First-principles data

monoclinic ZnSnSbP in Cc
functional: HSE06
calculated minimum direct band gap: 0.93 eV

orthorhombic Sr$_{5}$Sn$_{2}$P$_{6}$ in Pbam
functional: HSE06
calculated minimum direct band gap: 1.05 eV
calculated band gap including spin-orbit coupling: 1.02 eV

tetragonal K$_{2}$BeSnTe$_{4}$ in I$\bar{4}$2m
functional: HSE06
calculated minimum direct band gap: 1.68 eV
calculated band gap including spin-orbit coupling: 1.25 eV

triclinic Na$_{6}$MgTi$_{3}$Si$_{2}$O$_{8}$(PO$_{4}$)$_{4}$ in P1
functional: HSE06
calculated minimum direct band gap: 4.38 eV

K4U3O10 in I4/mmm
functional: HSE06
calculated minimum direct band gap: 1.94 eV

LuVO4 in C2/m
functional: HSE06
calculated minimum direct band gap: 4.82 eV
theoretical density: 5.49 g cm⁻³
energy relative to the most stable decomposition products: 70 meV atom⁻¹
expt.: LuVO4 (I41/amd): band gap = 3.79 eV (normal-incidence reflectance maximum); LuVO4 (zircon-type, I41/amd): density = 6.266 g/cm³ (single crystal, 296 K, X-ray density, single-crystal X-ray diffraction)

tetragonal BeGeAs$_{2}$ in I$\bar{4}$2d
functional: HSE06
calculated minimum direct band gap: 1.66 eV
calculated band gap including spin-orbit coupling: 1.10 eV

trigonal Ba$_{3}$Ga$_{3}$SbSi$_{2}$O$_{14}$ in P321
functional: HSE06
calculated minimum direct band gap: 5.50 eV
theoretical density: 5.21 g cm⁻³
energy relative to the most stable decomposition products: -28 meV atom⁻¹

monoclinic Ag$_{2}$CuFeO$_{4}$ in P2/m
functional: r2SCAN+U
calculated minimum direct band gap: 0.45 eV
calculated band gap including spin-orbit coupling: 0.40 eV

NaLa2RuO6 in P21/c
functional: HSE06
calculated minimum direct band gap: 2.82 eV

Ag2ZnGeTe4 in I-4
functional: HSE06
calculated minimum direct band gap: 0.88 eV

triclinic FeSc$_{7}$W$_{12}$O$_{48}$ in P1
functional: HSE06
calculated minimum direct band gap: 4.37 eV

triclinic Al(SO$_{4}$)F in P$\bar{1}$
functional: HSE06
calculated minimum direct band gap: 8.73 eV

La$_{3}$Al$_{5}$O$_{12}$ garnet
functional: HSE06
calculated minimum direct band gap: 5.24 eV
calculated band gap including spin-orbit coupling: 5.23 eV
theoretical density: 5.21 g cm⁻³
energy relative to the most stable decomposition products: 55 meV atom⁻¹

SiP in P63/mmc
functional: HSE06
calculated minimum direct band gap: 2.38 eV
expt.: SiP (Cmc21): band gap = 1.71 eV

orthorhombic Na$_{2}$CdGeS$_{4}$ in Pmn2$_{1}$
functional: HSE06
calculated minimum direct band gap: 2.89 eV
calculated band gap including spin-orbit coupling: 2.89 eV
theoretical density: 2.93 g cm⁻³
energy relative to the most stable decomposition products: 19 meV atom⁻¹

hexagonal CsSb$_{4}$O$_{6}$I in P6/mmm
functional: HSE06
calculated minimum direct band gap: 3.61 eV

monoclinic Al(SO$_{4}$)(OH) in C2/c
functional: HSE06
calculated minimum direct band gap: 8.24 eV

Al5C3N in P63mc
functional: r2SCANh
calculated minimum direct band gap: 2.51 eV
theoretical density: 3.04 g cm⁻³
energy relative to the most stable decomposition products: 57 meV atom⁻¹
expt.: density = 3.039 g/cm³ (X-ray density, X-ray diffraction)

cubic Ag$_{6}$CdCl$_{8}$ in Fm$\bar{3}$m
functional: HSE06
calculated minimum direct band gap: 2.59 eV

cubic Bi$_{3}$ScO$_{6}$ in Ia$\bar{3}$
functional: HSE06
calculated minimum direct band gap: 3.28 eV

Co3MnO8 in P63mc
functional: HSE06
calculated minimum direct band gap: 2.38 eV
theoretical density: 5.27 g cm⁻³
energy relative to the most stable decomposition products: 263 meV atom⁻¹

rhombohedral La$_{2}$MgMnO$_{6}$ in R$\bar{3}$
functional: HSE06
calculated minimum direct band gap: 4.38 eV

tetragonal BeSnSb$_{2}$ in I$\bar{4}$2d
functional: HSE06
calculated minimum direct band gap: 0.79 eV
calculated band gap including spin-orbit coupling: 0.33 eV